Calculated properties

chalcopyrite-type CuPN$_2$; vdW-DF-cx; volume: 9.7 Å³/atom
USb2 [P4/nmm]; HSE (remark: not the ground state); volume: 27.5 Å³/atom; vs measured: volume 26.59 Å³/atom (diffraction)
BiAuTe [C2/c], +1.6% biaxial strain in the (001) plane; HSE; volume: 30.3 Å³/atom
MgZrF6 [P4/mmm], +0.8% biaxial strain in the (001) plane; OFR2; volume: 16.7 Å³/atom
ZnTa$_2$O$_6$ (zinc tantalate) [C2], -1.2% biaxial strain in the (001) plane; GGA-PBEsol; volume: 12.2 Å³/atom; vs measured: unstrained ZnTa2O6 (Pbcn): volume 11.32 Å³/atom (diffraction)
In4PAs3 [Amm2]; rSCAN; volume: 27.8 Å³/atom
Hf$_2$Zn$_2$GeO$_8$ [C2/m]; GGA-PBEsol; volume: 11.9 Å³/atom
Ba2TlNbO6 [R-3], +1.6% uniaxial strain along [0001]; r²SCAN; volume: 15.1 Å³/atom
YSF [P63/mmc]; SevenNet-0 (machine-learned potential); volume: 20.2 Å³/atom; vs measured: volume 19.88 Å³/atom (diffraction)
Ga$_2$SrTe$_4$ [Cccm]; AM05; volume: 33.0 Å³/atom; vs measured: volume 32.54 Å³/atom (diffraction)
Na$_3$ClBr$_2$ [P-3m1]; SCAN; volume: 24.5 Å³/atom
CrPtF6 [P-1]; SevenNet-0 (machine-learned potential) (remark: doubtful); volume: 13.1 Å³/atom
HfSn4Se10 [P-3m1], -1.5% biaxial strain in the (0001) plane; SevenNet-l3i5+D3(BJ) (machine-learned potential); volume: 25.5 Å³/atom
PtNiCo$_8$ [P3m1]; EAM (force field); volume: 11.5 Å³/atom
AlNi$_3$U$_2$ [P6$_3$/mmc], +1.6% uniaxial strain along [11-20]; GGA-PBEsol; volume: 14.6 Å³/atom
Ag$_7$Co [I4/mmm]; HISS; volume: 17.3 Å³/atom
Ni$_2$Fe$_7$ [P-3m1]; SevenNet-l3i5 (machine-learned potential); volume: 11.5 Å³/atom
PdNb$_2$ [Fmmm]; HSE; volume: 16.6 Å³/atom
CdSrBa$_2$Te$_4$ [Imma], Imma order with 62% unlike pairs; r²SCAN; volume: 38.5 Å³/atom
P (elemental phosphorus) [Pa-3], at 3 GPa; DFT-LDA; volume: 13.7 Å³/atom; vs measured: P (Cmce) at ambient pressure: volume 19.03 Å³/atom (293 K, diffraction)
CN [Pnnm], at 16 GPa; HSE12s; volume: 5.8 Å³/atom
CuSrBaP$_2$ [Cmc2$_1$]; DFT-LDA (remark: doubtful: it relaxed to a cell whose proportions differ from the given one's by over 8%); volume: 24.5 Å³/atom
Sn$_2$Nb$_5$V [P-4m2], +1.6% biaxial strain in the (100) plane; GGA-PBEsol; volume: 18.0 Å³/atom
Mg$_4$RbSb$_3$ [P4/mmm]; PET-OMAD-S+D3(BJ) (machine-learned potential); volume: 28.1 Å³/atom